DFT results

GGA-PBEsol run on alpha-titanium, uniaxial strain ∥ [1-100]: -0.8% finished: V/N = 16.7 Å³/atom; vs observed: unstrained Ti (P63/mmc): volume = 17.66 Å³/atom (diffraction)
GGA-PBEsol run on trigonal Na2PbS2 (P-3m1) finished: directionally averaged hole effective mass (harmonic mean) = 0.907 m₀, arithmetic mean of the Voigt and Reuss shear moduli = 20.48 GPa, Young's modulus (Voigt–Reuss–Hill average) = 52.74 GPa, second-order elastic constant C11 = 68.92 GPa, second-order elastic constant C12 = 29.97 GPa
GGA-PBEsol run on Li6PO5Br (F-43m) finished: computed Eg = 5.31 eV
HSE run on tetragonal Sc4HfNbCo6 (I4/mmm) finished: net spin moment = 0.28 μB per atom
r²SCAN run on orthorhombic Ni5Ag (Cmmm) finished: frequency of the lowest Γ-point optical mode (negative values denote imaginary frequencies) = 134.5 1/cm
r²SCAN run on hexagonal BaMgCu (P-6m2) (remark: without LO-TO splitting) finished: highest optical phonon frequency at Γ = 205 1/cm
r2SCAN+D3(BJ)-ATM run on hexagonal Zr2WN (P6_3/mmc) finished: mean density of states in a window of roughly ±0.2 eV centred on EF = 0.696 states/eV per atom
HSEsol run on cubic ErAu5 (F-43m) finished: net spin moment = 0.53 μB per atom
GGA-PBEsol run on tetragonal PdRh2Pt (I-4m2) finished: Debye temperature from elastic constants = 385.3 K
r²SCAN run on tetragonal ordered Mg0.5Hg0.5SiSb2 (I-4) finished: V/N = 30.2 Å³/atom
GGA-PBEsol run on Cs4STe (R-3m) finished: me* = 0.32 m₀
MACE-MPA-0 (machine-learned potential) run on tetragonal InGa2N3 (I-4m2), uniaxial strain ∥ [001]: +1.5% finished: strain energy per atom = 1.147 meV/atom, σ (uniaxial, tension positive) = 1.935 GPa
BLYP run on MgIr2Ga (P4/mmm) (remark: doubtful) finished: mean Fermi velocity ⟨vF⟩ = 9.270 10⁵ m/s
GGA-PBEsol run on hexagonal Y3Pt2NiGa3 (P-62m) finished: second-order elastic constant C44 = 63.42 GPa, Poisson's ratio (Hill) = 0.334, isotropic aggregate VP = 4.323 km s⁻¹, polycrystalline shear wave velocity = 2.161 km s⁻¹, Debye temperature from elastic constants = 272.9 K
PET-OMAD-S (machine-learned potential) run on HfMoGaC (P-3m1) finished: frequency of the lowest Γ-point optical mode (negative values denote imaginary frequencies) = 66.83 1/cm
r²SCAN run on orthorhombic CuGe2P3 (Imm2) finished: frequency of the lowest Γ-point optical mode (negative values denote imaginary frequencies) = 87.95 1/cm, lattice thermal conductivity at room temperature, averaged over x, y and z = 39.89 W/m-K, lattice thermal conductivity (κxx + κyy + κzz)/3 at room temperature with one isotope per element = 43.24 W/m-K; vs observed: CuGe2P3 (phase not stated): thermal conductivity = 3.76 W/(m K) (300 K)
DFT-LDA run on tetragonal LaIr2B2N (I4/mmm), uniaxial strain ∥ [001]: +1.6% finished: computed Eg = 0.00 eV
r²SCAN run on Ga2AlAs3 (I-4m2), at 1.5 GPa finished: V/N = 22.4 Å³/atom
r²SCAN run on orthorhombic BaNi2P4 (Immm) finished: computed Eg = 0.00 eV
GGA-PBEsol run on InAlSe2 (R3m) finished: cell length a = 3.715 Å, length of lattice vector c = 22.67 Å, density = 5.512 g/cc, mean nearest-neighbour distance = 2.723 Å
PET-OMAD-S (machine-learned potential) run on Cu2ZnSnS4 (P-42m), -2.4% biaxial strain in the (001) plane (remark: without LO-TO splitting) finished: highest optical phonon frequency at Γ = 330 1/cm; vs observed: unstrained Cu2ZnSnS4 (I-4): highest zone-centre phonon = 352 cm⁻¹ (single crystal, polarised Raman scattering)
r²SCAN run on tetragonal YSc2InN4 (I4/mmm), uniaxial strain ∥ [110]: +1% finished: V/N = 12.7 Å³/atom
r²SCAN run on tetragonal Ta3Mo5 (P-4m2) finished: mean density of states in a window of roughly ±0.2 eV centred on EF = 0.512 states/eV per atom
r2SCAN+SOC run on rhombohedral Y2In2Se (R-3m) finished: V/N = 26.0 Å³/atom